Relaxed structures from a DFT study of Be on Y's site in YOF (R-3m)

They can include metastable forms and reference structures, such as a clean host or a free molecule. Learned potentials proposed many of the starting structures, and made any amorphous part.

A periodic cell (BeF44O44Y43, charge +3), relaxed in r2SCAN with forces of up to 0.15 eV/Å left:
132
Lattice="-1.8981 -1.0959 12.5995 -11.3886 2.1917 -6.2998 3.7962 -10.9587 -6.2998" pbc="T T T"
O -7.646 -8.875 -10.318
O -7.576 -4.35 -8.587
O -5.86 -7.701 -8.368
Y -3.802 -8.783 -7.97
Y -5.643 -5.408 -7.997
Be -7.173 -7.909 -7.52
F -1.887 -9.874 -6.982
F -3.786 -6.555 -7.001
F -9.47 -3.274 -6.962
F -7.565 -6.394 -6.921
F -7.335 -8.621 -6.09
F 0 -8.785 -5.636
F -3.751 -8.705 -5.573
F -9.519 -5.463 -5.608
F -5.659 -5.451 -5.58
F -1.862 -5.494 -5.622
F -7.588 -2.177 -5.578
F -9.589 1.164 -5.537
Y 1.826 -9.829 -4.759
Y -5.689 -9.816 -4.608
Y -7.556 0.018 -4.569
Y -1.917 -9.858 -4.545
Y -3.783 -6.565 -4.549
Y -0.007 -6.571 -4.546
Y -7.558 -6.529 -4.527
Y -9.475 -3.299 -4.513
Y -5.674 -3.279 -4.539
O -5.707 -7.665 -4.004
O -1.86 -7.67 -3.986
O 1.891 -7.734 -3.964
O -7.607 -4.367 -3.965
O -3.769 -4.383 -3.99
O -9.486 -1.078 -3.984
O -5.658 -1.096 -4.013
O -1.952 -9.889 -2.269
O -5.699 -9.837 -2.29
O -7.578 -6.562 -2.269
O -3.78 -6.585 -2.288
O 0.018 -6.563 -2.251
O -5.686 -3.298 -2.279
O -1.892 -3.286 -2.287
O -7.487 -0.005 -2.342
O -3.737 -0.018 -2.313
O -9.518 -3.278 -2.185
O 2.79 -10.068 -2.083
F -11.355 -0.443 -2.138
Y -9.437 -7.707 -1.755
Y -1.868 -1.117 -1.77
Y -5.678 -7.666 -1.712
Y -1.9 -7.676 -1.728
Y 1.932 -7.531 -1.699
Y -7.569 -4.396 -1.686
Y -3.785 -4.391 -1.718
Y -0.024 -4.382 -1.718
Y -9.267 -1.1 -1.716
Y -5.619 -1.101 -1.738
F 0.261 -8.925 -0.924
F -3.802 -8.74 -0.651
F -5.669 -5.478 -0.656
F -3.779 -2.201 -0.683
F -7.576 -8.755 -0.641
F -9.519 -5.565 -0.646
F -1.901 -5.478 -0.648
F -7.502 -2.155 -0.643
F -0.01 -2.215 -0.628
F -9.216 0.869 -0.591
F -9.745 -1.395 0.494
F -1.76 -7.734 0.626
F -0.044 -10.915 0.703
F -5.705 -7.665 0.742
F -7.622 -4.416 0.696
F -3.773 -4.364 0.735
F 0.019 -4.425 0.712
F -1.918 -1.079 0.677
F -5.609 -1.048 0.746
F -9.469 -7.753 0.754
Y 0.036 -8.802 1.723
Y -5.654 -5.476 1.741
Y 0.019 -2.341 1.65
Y -7.611 -2.214 1.746
Y -3.812 -2.179 1.711
Y -3.789 -8.772 1.752
Y -7.556 -8.727 1.817
Y -9.465 -5.474 1.76
Y -1.862 -5.496 1.766
Y -11.385 -2.203 1.859
O 2 -9.921 2.229
O -7.657 -0.022 2.234
O -1.907 -9.862 2.288
O -7.569 -6.588 2.35
O -3.72 -6.58 2.306
O 0.02 -6.602 2.32
O -5.731 -3.293 2.27
O -1.875 -3.264 2.313
O -11.367 0.061 2.252
O -5.739 -9.819 2.361
O -9.485 -3.303 2.355
O -3.732 0.105 2.406
O -1.087 -0.222 3.332
O -3.89 -2.213 3.95
O -3.796 -8.77 4.028
O 0.048 -8.837 3.956
O -5.648 -5.475 4.007
O -7.608 -2.166 4.03
O -1.809 -5.443 4.105
O -11.402 -2.153 4.056
Y -1.908 -9.88 4.529
Y 0.025 -6.7 4.554
Y -3.76 -6.594 4.589
Y -9.485 -3.255 4.61
Y -5.749 -3.302 4.563
Y -2.069 -3.267 4.571
Y -3.917 -0.097 4.628
Y -11.377 0.05 4.572
Y -7.646 0.015 4.564
F 0.019 -10.953 5.601
F -1.837 -7.721 5.612
F -7.599 -4.377 5.617
F -3.808 -4.358 5.625
F -5.702 -1.107 5.625
F -2.104 -1.215 5.66
F -9.534 -1.054 5.651
F -1.642 -3.486 6.821
F 0.015 -6.416 6.92
F -5.697 -3.301 6.984
F -7.614 0.014 6.998
Y -3.795 -4.418 8.031
Y -5.681 -1.109 8.026
Y -1.881 -1.118 7.969
O -3.721 -2.228 8.517
O -1.903 -5.501 8.635
O -1.888 -1.115 10.303

A periodic cell (BeF44O44Y43, atomic moments summing to 0.8 μB), relaxed in r2SCAN:
132
Lattice="-1.8981 -1.0959 12.5995 -11.3886 2.1917 -6.2998 3.7962 -10.9587 -6.2998" pbc="T T T"
O -7.579 -8.752 -10.391
Be -7.06 -9.062 -8.902
O -5.894 -7.996 -8.634
O -7.598 -4.394 -8.615
Y -3.827 -8.812 -8.021
Y -5.783 -5.596 -8.023
F -3.911 -6.645 -7.071
F -1.916 -9.885 -6.986
F -7.673 -6.489 -6.974
F -9.47 -3.288 -6.981
F -1.95 -5.503 -5.652
F 0 -8.779 -5.631
F -3.712 -8.703 -5.562
F -9.544 -5.45 -5.598
F -5.68 -5.5 -5.616
F -7.584 -2.18 -5.605
F -9.458 1.091 -5.632
F -7.577 -8.776 -5.464
Y 1.951 -9.846 -4.668
Y -5.71 -9.846 -4.589
Y -7.593 -6.611 -4.617
Y -3.789 -6.577 -4.552
Y 0.002 -6.576 -4.561
Y -5.69 -3.304 -4.571
Y -7.569 -0.009 -4.58
Y -1.902 -9.839 -4.54
Y -9.477 -3.285 -4.545
O -5.667 -7.658 -3.995
O -1.862 -7.658 -3.973
O 1.906 -7.676 -4.025
O -7.592 -4.391 -4.02
O -3.787 -4.381 -4.002
O -9.5 -1.094 -4.015
O -5.669 -1.109 -4.016
O 1.754 -9.884 -2.392
O -5.69 -9.854 -2.285
O -1.913 -9.877 -2.273
O -7.583 -6.575 -2.3
O -3.778 -6.572 -2.286
O 0.02 -6.57 -2.273
O -9.46 -3.262 -2.269
O -5.69 -3.294 -2.297
O -1.885 -3.278 -2.297
O -7.552 -0.021 -2.35
O -3.782 0.01 -2.289
O -11.193 0.36 -2.332
Y -9.485 -7.649 -1.766
Y -1.881 -1.087 -1.772
Y -5.684 -7.661 -1.746
Y -1.887 -7.67 -1.713
Y 1.903 -7.645 -1.717
Y -7.583 -4.389 -1.746
Y -3.785 -4.377 -1.735
Y -0.002 -4.386 -1.741
Y -5.672 -1.102 -1.744
Y -9.458 -1.024 -1.723
F -7.585 -8.768 -0.695
F -3.788 -8.757 -0.671
F 0.006 -8.779 -0.687
F -9.49 -5.467 -0.694
F -5.663 -5.462 -0.668
F -1.897 -5.473 -0.681
F -3.792 -2.198 -0.694
F 0.009 -2.173 -0.693
F -7.53 -2.157 -0.649
F -9.194 0.941 -0.531
F -0.053 -10.918 0.725
F -5.692 -7.655 0.68
F -9.47 -7.65 0.651
F -1.886 -7.649 0.705
F -7.591 -4.419 0.701
F -0.006 -4.372 0.67
F -3.747 -4.343 0.733
F -9.508 -1.192 0.717
F -1.92 -1.086 0.662
F -5.604 -1.062 0.754
Y -7.552 -8.773 1.665
Y -9.475 -5.479 1.731
Y -11.378 -2.195 1.745
Y -7.591 -2.191 1.74
Y 0.032 -2.198 1.676
Y -3.793 -8.759 1.751
Y -0.01 -8.743 1.751
Y -5.696 -5.489 1.76
Y -1.889 -5.452 1.77
Y -3.78 -2.19 1.752
O -1.918 -9.85 2.306
O -5.686 -9.846 2.29
O 1.873 -9.837 2.289
O -7.591 -6.648 2.331
O -3.79 -6.561 2.299
O -0.004 -6.537 2.318
O -9.474 -3.312 2.311
O -5.688 -3.304 2.286
O -1.824 -3.227 2.347
O -11.378 -0.028 2.304
O -7.587 -0.003 2.283
O -3.719 0.079 2.366
O -3.803 -8.754 4.032
O -0.011 -8.737 4.016
O -5.728 -5.511 4.025
O -1.907 -5.432 4.028
O -11.391 -2.207 4.004
O -7.587 -2.2 4.013
O -3.824 -2.201 3.984
Y -11.38 0.003 4.543
Y -1.912 -9.842 4.564
Y -3.802 -6.56 4.57
Y 0.004 -6.536 4.57
Y -9.482 -3.302 4.567
Y -5.716 -3.33 4.566
Y -1.862 -3.172 4.588
Y -7.609 -0.001 4.559
Y -3.85 -0.064 4.666
F 0.005 -4.253 5.507
F 0.016 -10.946 5.593
F -1.889 -7.648 5.632
F -7.625 -4.432 5.604
F -3.779 -4.347 5.608
F -9.486 -1.107 5.595
F -5.704 -1.124 5.632
F -2.057 -1.149 5.682
F 0.02 -6.521 6.966
F -5.705 -3.313 6.971
F -1.864 -3.325 7.001
F -7.595 0 6.985
Y -3.793 -4.378 8.022
Y -5.69 -1.092 8.043
Y -1.853 -1.072 7.996
O -1.912 -5.502 8.583
O -3.788 -2.192 8.565
O -1.884 -1.082 10.294

A periodic cell (BeF44O44Y43, charge +2, atomic moments summing to 0.9 μB), relaxed in r2SCAN:
132
Lattice="-1.8981 -1.0959 12.5995 -11.3886 2.1917 -6.2998 3.7962 -10.9587 -6.2998" pbc="T T T"
O -8.054 -8.528 -8.953
O -5.649 -7.621 -8.718
O -7.583 -4.4 -8.54
Y -3.755 -8.756 -8.039
Y -5.633 -5.417 -8.034
Be -6.77 -8.227 -7.816
F -6.003 -9.419 -7.081
F -1.891 -9.849 -6.974
F -7.361 -6.938 -7.033
F -3.82 -6.584 -6.99
F -9.491 -3.314 -6.958
F -9.372 -5.548 -5.673
F -3.837 -8.822 -5.649
F -0.016 -8.77 -5.612
F -5.731 -5.468 -5.635
F -1.901 -5.491 -5.614
F -7.534 -2.212 -5.631
F -7.64 -8.786 -5.331
F -9.935 1.348 -5.158
Y 1.739 -9.804 -4.701
Y -5.742 -9.844 -4.559
Y -3.79 -6.566 -4.568
Y -0.025 -6.56 -4.555
Y -1.953 -9.875 -4.531
Y -7.57 -6.622 -4.534
Y -9.44 -3.352 -4.532
Y -5.687 -3.291 -4.53
Y -7.577 -0.02 -4.512
O -1.902 -7.689 -4.007
O -5.644 -7.649 -3.995
O -7.559 -4.4 -3.964
O -3.799 -4.392 -4.003
O -9.427 -1.182 -4.035
O 1.875 -7.733 -3.942
O -5.726 -1.086 -3.946
O 2.197 -10.007 -2.389
O -11.384 -0.177 -2.385
O -5.721 -9.859 -2.303
O -7.583 -6.605 -2.276
O -3.764 -6.573 -2.284
O 0.012 -6.575 -2.267
O -1.896 -3.287 -2.284
O -3.795 -0.005 -2.272
O -1.927 -9.886 -2.248
O -9.478 -3.339 -2.241
O -5.662 -3.272 -2.239
O -7.65 0.034 -2.218
Y -9.482 -7.695 -1.751
Y -1.887 -1.103 -1.761
Y -5.665 -7.667 -1.749
Y -1.899 -7.684 -1.738
Y 1.903 -7.569 -1.694
Y -7.563 -4.4 -1.696
Y -3.779 -4.391 -1.72
Y -0.015 -4.377 -1.728
Y -9.52 -1.136 -1.736
Y -5.699 -1.089 -1.683
F 0.203 -8.891 -0.859
F -7.561 -8.8 -0.659
F -3.814 -8.757 -0.675
F -5.69 -5.494 -0.689
F -1.9 -5.491 -0.66
F -7.584 -2.187 -0.657
F 0.029 -2.216 -0.662
F -9.482 -5.635 -0.577
F -3.689 -2.112 -0.591
F -1.807 -7.751 0.633
F -9.495 -0.966 0.616
F -0.061 -10.933 0.72
F -5.649 -7.633 0.686
F -7.598 -4.366 0.687
F -3.835 -4.364 0.677
F 0.011 -4.44 0.706
F -5.678 -1.072 0.723
F -9.476 -7.98 0.94
F -1.646 -0.977 0.926
Y -3.743 -8.776 1.722
Y -7.388 -8.636 1.672
Y -1.889 -5.524 1.745
Y -5.657 -5.423 1.726
Y -11.407 -2.212 1.74
Y -7.616 -2.169 1.747
Y 0.014 -8.797 1.77
Y -9.479 -5.467 1.766
Y -0.013 -2.424 1.755
Y -3.81 -2.204 1.764
O -5.625 -9.867 2.26
O -1.901 -9.871 2.314
O 1.867 -9.852 2.334
O -3.765 -6.59 2.274
O 0.036 -6.614 2.293
O -7.559 -6.497 2.279
O -1.966 -3.352 2.271
O -9.49 -3.292 2.296
O -5.728 -3.255 2.312
O -11.408 -0.062 2.321
O -7.615 0.002 2.314
O -3.784 0.038 2.365
O -3.792 -8.755 4.011
O -0.006 -8.784 4.03
O -5.657 -5.471 3.998
O -1.873 -5.499 4.025
O -11.39 -2.227 4.027
O -3.826 -2.224 3.999
O -7.647 -2.162 4.065
Y -11.422 -0.009 4.526
Y -1.913 -9.86 4.555
Y -3.768 -6.565 4.57
Y 0 -6.598 4.59
Y -9.499 -3.27 4.6
Y -5.715 -3.293 4.588
Y -1.887 -3.269 4.592
Y -3.872 -0.118 4.643
Y -7.634 0.017 4.586
F -0.009 -10.962 5.63
F -1.9 -7.686 5.64
F -7.559 -4.394 5.598
F -3.816 -4.381 5.633
F -5.68 -1.125 5.616
F 0.013 -4.435 5.669
F -2.052 -1.137 5.656
F -9.681 -0.992 5.759
F 0.005 -6.64 7.03
F -5.726 -3.277 7.016
F -1.899 -3.321 7.002
F -7.568 -0.04 6.971
Y -3.806 -4.383 8.029
Y -1.898 -1.101 7.999
Y -5.708 -1.111 8.068
O -1.913 -5.495 8.603
O -3.809 -2.202 8.6
O -1.907 -1.101 10.31

A periodic cell (BeF22O22Y21, charge +1), relaxed in r2SCAN with forces of up to 0.19 eV/Å left:
66
Lattice="7.5924 -6.5752 0 -7.5924 -2.1917 6.2998 -1.8981 -7.6711 -6.2998" pbc="T T T"
F -0.442 -8.506 -5.176
Y 3.72 -13.102 -4.581
Y -1.901 -10.031 -4.521
Y 1.955 -9.88 -4.538
O 0.035 -10.966 -3.984
O 3.849 -10.961 -4.019
O -2.754 -7.403 -2.686
O 5.75 -9.802 -2.36
O 0.231 -6.479 -2.429
O -0.049 -13.196 -2.335
O 2.008 -9.862 -2.309
O -1.917 -9.813 -2.179
O -3.859 -6.534 -2.214
Y -5.791 -7.734 -1.761
Y 1.91 -7.654 -1.772
Y 5.751 -7.644 -1.802
Y 0.024 -4.423 -1.783
Y -3.866 -11.043 -1.74
Y 0.075 -10.936 -1.728
Y 3.913 -10.868 -1.718
Be -2.377 -8.449 -1.447
F 1.918 -12.097 -0.788
F -3.889 -8.837 -0.829
F -1.894 -12.215 -0.666
F 0.28 -8.876 -0.684
F -7.571 -8.819 -0.708
F 1.953 -5.443 -0.667
F 0.07 -2.199 -0.668
F -5.851 -11.965 -0.582
F 3.986 -8.703 -0.624
F -1.849 -5.262 -0.637
F -1.926 -7.962 0.064
F -3.732 -10.994 0.606
F 0.01 -10.996 0.619
F -5.655 -7.667 0.636
F 1.983 -7.631 0.677
F -3.841 -4.351 0.652
F 0.072 -4.362 0.727
F 3.832 -4.376 0.691
F -1.857 -14.578 0.902
F -1.618 -0.98 0.912
Y 0.027 -8.778 1.593
Y -1.915 -5.485 1.637
Y -1.856 -12.049 1.693
Y -3.735 -8.799 1.658
Y 3.805 -8.763 1.722
Y -7.395 -8.654 1.739
Y -5.655 -5.461 1.668
Y 1.897 -5.5 1.711
O -5.584 -9.902 2.187
O 1.889 -9.855 2.231
O -1.854 -9.834 2.216
O -3.732 -6.623 2.18
O -0.075 -6.613 2.195
O -7.553 -6.496 2.219
O 3.804 -6.573 2.298
O -1.908 -3.35 2.284
O -3.751 -8.772 3.945
O 0.017 -8.766 3.941
O -5.642 -5.492 3.926
O -1.941 -5.508 4.002
O -3.827 -2.248 3.958
Y -3.805 -6.62 4.506
Y -0.032 -6.613 4.498
Y -5.73 -3.31 4.478
F -1.894 -7.69 5.631

A periodic cell (BeF22O22Y21, charge +1), relaxed in r2SCAN:
66
Lattice="7.5924 -6.5752 0 -7.5924 -2.1917 6.2998 -1.8981 -7.6711 -6.2998" pbc="T T T"
F 0.024 -8.771 -5.599
Y 3.73 -13.065 -4.756
Y -1.899 -9.942 -4.6
Y 1.868 -9.811 -4.576
O -1.828 -7.674 -4.423
O -0.064 -11.002 -4.026
O 2.021 -14.143 -3.88
O 3.728 -11.029 -3.919
O -2.566 -7.254 -3.193
O 1.859 -9.776 -2.382
O -5.715 -9.829 -2.279
O -1.651 -9.467 -2.308
Be -1.397 -7.91 -2.289
O -0.211 -6.836 -2.258
O 0.074 -13.116 -2.189
O 5.671 -9.937 -2.188
Y 0.003 -10.857 -1.676
Y 3.671 -10.801 -1.681
Y 1.86 -7.643 -1.686
Y 5.687 -7.649 -1.699
Y 0.015 -4.396 -1.723
Y -3.774 -10.849 -1.645
Y -5.679 -7.703 -1.631
F -3.89 -6.395 -1.549
F -1.896 -11.883 -0.776
F -5.673 -11.99 -0.684
F 3.712 -8.743 -0.67
F 1.78 -5.479 -0.678
F -0.003 -2.203 -0.657
F -7.581 -8.753 -0.632
F 1.843 -11.712 -0.539
F -3.935 -8.872 -0.547
F 0.306 -8.883 -0.471
F -0.312 -4.476 0.56
F -3.479 -4.379 0.623
F -1.902 -14.089 0.671
F 5.63 -7.712 0.683
F -5.719 -7.529 0.692
F 3.747 -4.367 0.651
F -3.772 -11.046 0.789
F -0.107 -11.013 0.843
F -1.854 -7.576 0.832
F 2.028 -7.567 0.813
Y -7.492 -8.7 1.709
Y -1.923 -12.056 1.822
Y -3.743 -8.706 1.753
Y -0.009 -8.736 1.763
Y 3.84 -8.733 1.795
Y 1.954 -5.498 1.839
Y -5.719 -5.435 1.768
Y -1.892 -5.498 1.899
O 1.95 -9.851 2.285
O -5.675 -9.764 2.295
O -1.916 -9.864 2.376
O -7.582 -6.611 2.385
O -3.837 -6.515 2.354
O 0.06 -6.52 2.384
O -1.817 -3.24 2.454
O 0.011 -8.75 4.049
O -3.805 -8.725 4.07
O -5.74 -5.457 4.059
O -1.898 -5.462 4.096
Y -3.827 -6.538 4.588
Y 0.039 -6.527 4.609
Y -5.7 -3.268 4.584
F -1.877 -7.663 5.598

A periodic cell (BeF22O22Y21, charge +3), relaxed in r2SCAN with forces of up to 0.25 eV/Å left:
66
Lattice="7.5924 -6.5752 0 -7.5924 -2.1917 6.2998 -1.8981 -7.6711 -6.2998" pbc="T T T"
F -0.316 -8.583 -5.371
Y 3.603 -12.998 -4.771
Y 1.841 -9.745 -4.509
O 0.082 -10.981 -3.988
O 3.682 -10.916 -4.046
O 1.795 -7.555 -3.89
O -1.007 -6.448 -2.77
O -2.108 -7.329 -2.6
O -3.406 -6.604 -2.503
O 5.647 -9.806 -2.376
O 0.018 -13.18 -2.267
O -1.874 -9.965 -2.338
O -5.646 -9.857 -2.234
O 1.938 -9.821 -2.18
Y -5.674 -7.71 -1.772
Y -0.12 -4.295 -1.751
Y -3.824 -11.019 -1.722
Y 0.072 -11.009 -1.738
Y 3.883 -10.911 -1.697
Y 2.064 -7.711 -1.674
Be -1.903 -8.667 -1.459
F 1.583 -5.627 -1.06
F 2.09 -12.175 -0.887
F -3.364 -8.73 -0.779
F -0.425 -8.6 -0.834
F -7.56 -8.741 -0.724
F -0.09 -2.209 -0.681
F -1.915 -12.111 -0.625
F -5.842 -11.998 -0.561
F 3.964 -8.638 -0.586
F -1.903 -5.187 -0.552
F 3.627 -4.503 0.542
F 0.121 -10.873 0.572
F -5.576 -7.751 0.558
F 1.853 -7.657 0.628
F -3.883 -10.858 0.687
F 0.134 -4.382 0.676
F -3.916 -4.296 0.667
F -1.931 -14.452 0.779
F -1.921 -7.618 0.916
F -1.508 -0.866 1.046
Y -7.463 -8.608 1.529
Y -1.933 -12.035 1.702
Y -3.748 -8.717 1.733
Y -0.024 -8.701 1.719
Y -1.956 -5.51 1.72
Y -5.694 -5.366 1.747
Y 0.007 -2.401 1.718
Y 3.82 -8.768 1.782
Y 1.867 -5.501 1.782
O -1.863 -9.888 2.247
O -7.553 -6.533 2.237
O 1.911 -9.771 2.336
O -3.89 -6.529 2.287
O -0.011 -6.521 2.331
O 3.812 -6.537 2.305
O -1.92 -3.328 2.275
O -3.757 -8.764 3.982
O -0.005 -8.727 3.995
O -5.77 -5.405 4.01
O -1.981 -5.486 4.051
Y -1.852 -9.817 4.496
Y -0.046 -6.56 4.548
Y -3.898 -6.545 4.512
Y -5.726 -3.256 4.563
F -1.941 -7.68 5.584

A periodic cell (BeF22O22Y21, charge +3), relaxed in r2SCAN with forces of up to 0.22 eV/Å left:
66
Lattice="7.5924 -6.5752 0 -7.5924 -2.1917 6.2998 -1.8981 -7.6711 -6.2998" pbc="T T T"
F -0.218 -8.628 -5.404
Y 3.576 -13 -4.821
Y -1.831 -10.032 -4.546
Y 1.891 -9.745 -4.507
O 3.744 -10.923 -4.094
O 0.15 -10.994 -3.987
O 1.807 -7.589 -3.838
O -2.781 -7.437 -3.142
O -1.439 -7.393 -2.662
O -3.691 -6.574 -2.37
O 0.067 -13.197 -2.253
O -1.764 -10.047 -2.319
O 5.68 -9.792 -2.344
O -5.59 -9.867 -2.222
O 2.016 -9.878 -2.184
Y -5.639 -7.719 -1.75
Y 5.787 -7.612 -1.758
Y -3.735 -10.994 -1.71
Y 0.151 -11.042 -1.714
Y 3.933 -10.935 -1.696
Y -0.04 -4.188 -1.694
Be -1.684 -8.655 -1.564
Y 2.148 -7.768 -1.643
F 1.395 -5.769 -1.2
F 2.085 -12.177 -0.765
F -3.182 -8.718 -0.818
F -0.238 -8.692 -0.804
F -7.533 -8.754 -0.669
F 0.017 -2.173 -0.682
F -1.897 -12.18 -0.578
F -5.762 -12.032 -0.556
F 3.988 -8.677 -0.587
F -1.785 -5.264 -0.635
F 3.572 -4.602 0.456
F 0.111 -10.965 0.635
F -5.559 -7.817 0.6
F 1.907 -7.652 0.642
F -3.845 -10.82 0.69
F -3.811 -4.335 0.668
F 0.191 -4.349 0.687
F -1.575 -0.92 0.834
F -1.894 -14.549 0.858
F -1.836 -7.628 0.94
Y -7.443 -8.676 1.589
Y -1.888 -12.037 1.725
Y -3.675 -8.72 1.726
Y 0.028 -8.718 1.732
Y -1.887 -5.501 1.687
Y -5.654 -5.408 1.744
Y 3.882 -8.778 1.777
Y 1.902 -5.518 1.804
O -1.816 -9.891 2.275
O 1.969 -9.807 2.319
O -7.553 -6.639 2.341
O 3.831 -6.578 2.296
O -3.828 -6.534 2.257
O 0.039 -6.529 2.338
O -1.844 -3.302 2.272
O -3.707 -8.754 3.998
O 0.057 -8.734 4.002
O -1.919 -5.46 4.006
O -5.693 -5.41 4.013
Y 0.004 -6.562 4.548
Y -3.806 -6.522 4.475
Y -5.649 -3.252 4.564
F -1.89 -7.606 5.552

A periodic cell (BeF22O22Y21, atomic moments summing to 0.8 μB), relaxed in r2SCAN with forces of up to 0.16 eV/Å left:
66
Lattice="7.5924 -6.5752 0 -7.5924 -2.1917 6.2998 -1.8981 -7.6711 -6.2998" pbc="T T T"
F -0.029 -8.785 -5.606
Y 3.749 -13.16 -4.688
Y -1.908 -9.885 -4.594
Y 1.894 -9.871 -4.565
O -1.962 -7.638 -4.192
O 3.77 -11.068 -3.971
O -0.024 -10.95 -3.987
O 1.891 -7.669 -4.008
O 1.965 -14.18 -3.895
Be -1.702 -7.799 -2.474
O -3.136 -6.925 -2.413
O 1.92 -9.892 -2.324
O 5.692 -9.859 -2.34
O -1.8 -9.497 -2.337
O -0.261 -6.885 -2.319
O 0.006 -13.13 -2.229
Y 5.681 -7.683 -1.755
Y -3.797 -10.877 -1.735
Y 3.864 -10.937 -1.735
Y -0.037 -10.846 -1.742
Y -5.731 -7.769 -1.683
Y 1.822 -7.721 -1.735
Y -0.093 -4.517 -1.7
F 2.251 -12.251 -0.875
F -1.941 -11.894 -0.813
F 1.775 -5.567 -0.795
F -5.703 -12.025 -0.677
F -7.574 -8.8 -0.691
F 3.763 -8.845 -0.712
F -0.059 -2.222 -0.68
F -4.036 -8.888 -0.571
F -1.958 -5.25 -0.558
F 0.283 -8.946 -0.477
F -1.876 -14.149 0.606
F 0.061 -11.256 0.602
F 5.594 -7.696 0.645
F 3.711 -4.413 0.647
F -5.782 -7.622 0.725
F 0.052 -4.391 0.719
F -3.78 -11.06 0.756
F -1.907 -7.654 0.844
F 2.013 -7.583 0.767
F -3.869 -4.355 0.799
Y -1.881 -12.088 1.732
Y -7.581 -8.788 1.726
Y -3.759 -8.769 1.727
Y 3.764 -8.785 1.741
Y -0.033 -8.707 1.744
Y -1.927 -5.504 1.743
Y -5.724 -5.506 1.797
Y 1.903 -5.466 1.81
O -1.857 -9.91 2.262
O 1.817 -9.872 2.302
O -3.839 -6.587 2.319
O 0.016 -6.539 2.325
O -1.863 -3.265 2.329
O -7.615 -6.677 2.39
O -3.797 -8.796 4.019
O -0.039 -8.738 4.048
O -5.747 -5.504 4.04
O -1.937 -5.465 4.027
O -3.853 -2.238 3.962
Y -3.835 -6.583 4.554
Y -0.02 -6.533 4.566
Y -5.755 -3.321 4.563
F -1.922 -7.652 5.628

A periodic cell (BeF22O22Y21, charge +2, atomic moments summing to 0.9 μB), relaxed in r2SCAN with forces of up to 0.18 eV/Å left:
66
Lattice="7.5924 -6.5752 0 -7.5924 -2.1917 6.2998 -1.8981 -7.6711 -6.2998" pbc="T T T"
F -0.25 -8.646 -5.327
Y 3.678 -13.08 -4.608
Y 1.921 -9.847 -4.575
Y -1.85 -10.099 -4.504
O 0.119 -11.033 -4.036
O 3.792 -10.982 -4.027
O 1.949 -7.638 -4.013
O -1.276 -7.42 -2.548
O -0.12 -6.699 -2.414
O -0.011 -13.218 -2.34
O -1.876 -10.141 -2.342
O 1.991 -9.857 -2.314
O 5.721 -9.813 -2.348
O -3.63 -6.65 -2.216
Y 3.835 -10.932 -1.769
Y -5.646 -7.723 -1.77
Y -3.79 -10.989 -1.734
Y 0.043 -10.983 -1.739
Y 2.046 -7.758 -1.706
Y 0.032 -4.244 -1.741
Be -2.366 -6.979 -1.312
F 1.777 -5.56 -0.902
F -1.812 -5.474 -0.856
F 1.953 -12.086 -0.784
F -7.538 -8.802 -0.705
F 0.227 -8.846 -0.657
F 0.017 -2.197 -0.698
F -1.891 -12.333 -0.57
F -5.797 -11.99 -0.606
F -4.035 -8.958 -0.65
F 3.963 -8.709 -0.644
F -2.157 -7.552 0.164
F -5.68 -7.614 0.639
F 3.781 -4.463 0.59
F -3.751 -4.436 0.589
F 0.027 -11.072 0.664
F -3.74 -11.045 0.704
F 2.023 -7.63 0.659
F 0.042 -4.418 0.657
F -1.858 -14.65 0.989
F -1.499 -0.937 1.086
Y -3.739 -8.795 1.64
Y 0.085 -8.81 1.613
Y -7.382 -8.701 1.558
Y -1.869 -12.072 1.707
Y 3.86 -8.785 1.722
Y -5.644 -5.478 1.682
Y -1.92 -5.521 1.704
Y 1.908 -5.535 1.728
O 1.949 -9.874 2.206
O -1.833 -9.821 2.186
O -3.777 -6.624 2.239
O -0.048 -6.64 2.193
O -1.917 -3.381 2.238
O -7.531 -6.631 2.331
O 3.829 -6.566 2.293
O 0.065 -8.787 3.933
O -3.797 -2.229 3.927
O -3.726 -8.795 3.975
O -5.655 -5.452 3.959
O -1.921 -5.53 3.985
Y -1.82 -9.82 4.463
Y -3.796 -6.614 4.51
Y -0.004 -6.617 4.476
Y -5.662 -3.284 4.487
F -1.846 -7.723 5.635

A periodic cell (BeF22O22Y21, charge +3), relaxed in HSE06 with forces of up to 0.18 eV/Å left:
66
Lattice="7.5924 -6.5752 0 -7.5924 -2.1917 6.2998 -1.8981 -7.6711 -6.2998" pbc="T T T"
F -0.12 -8.778 -5.449
Y 3.675 -13.166 -4.736
Y -1.886 -10.035 -4.589
Y 1.915 -9.912 -4.544
Y 0.027 -6.622 -4.437
O -2 -7.741 -4.027
O 1.887 -7.695 -3.979
O 3.801 -11.157 -3.877
O 0.032 -10.992 -3.94
O 1.932 -14.163 -3.834
O -2.962 -7.892 -2.963
O 2.017 -9.886 -2.327
O 5.726 -9.855 -2.272
O -0.104 -13.219 -2.169
F -1.869 -10.436 -2.087
O -0.135 -6.699 -2.051
O -2.861 -6.85 -2.048
Y 5.659 -7.698 -1.763
Y -4.011 -10.983 -1.697
Y 0.247 -11.044 -1.713
Y 3.878 -10.905 -1.681
Y 1.887 -7.73 -1.665
Y 0.062 -4.402 -1.677
Y -5.861 -7.855 -1.616
Be -1.452 -6.883 -1.193
F 2.158 -12.251 -0.943
F 3.785 -8.826 -0.669
F 1.894 -5.493 -0.677
F -5.803 -12.021 -0.641
F -4.083 -8.981 -0.573
F -7.638 -8.888 -0.619
F -1.817 -5.353 -0.589
F 0.019 -2.282 -0.611
F 0.32 -9.108 -0.541
F -1.624 -7.591 0.226
F -0.129 -11.469 0.5
F -1.927 -14.128 0.597
F -3.634 -11.307 0.598
F -5.808 -7.665 0.748
F 5.644 -7.712 0.693
F -3.82 -4.423 0.736
F 3.788 -4.403 0.671
F 1.981 -7.617 0.774
F 0.042 -4.426 0.804
Y -3.817 -8.826 1.732
Y -0.024 -8.789 1.685
Y 3.756 -8.8 1.736
Y -5.691 -5.56 1.763
Y -1.894 -5.479 1.824
Y 1.88 -5.529 1.831
Y -1.88 -12.158 1.854
O 1.795 -9.956 2.227
O -1.91 -9.883 2.215
O -3.724 -6.666 2.272
O -0.048 -6.643 2.317
O -7.583 -6.704 2.438
O -1.911 -3.286 2.352
O -3.948 -2.268 3.945
O -3.814 -8.82 4.012
O -0.046 -8.846 4.001
O -5.662 -5.532 3.976
O -1.887 -5.481 4.117
Y -0.044 -6.719 4.549
Y -5.783 -3.37 4.533
Y -3.814 -6.644 4.557
F -1.924 -7.737 5.609
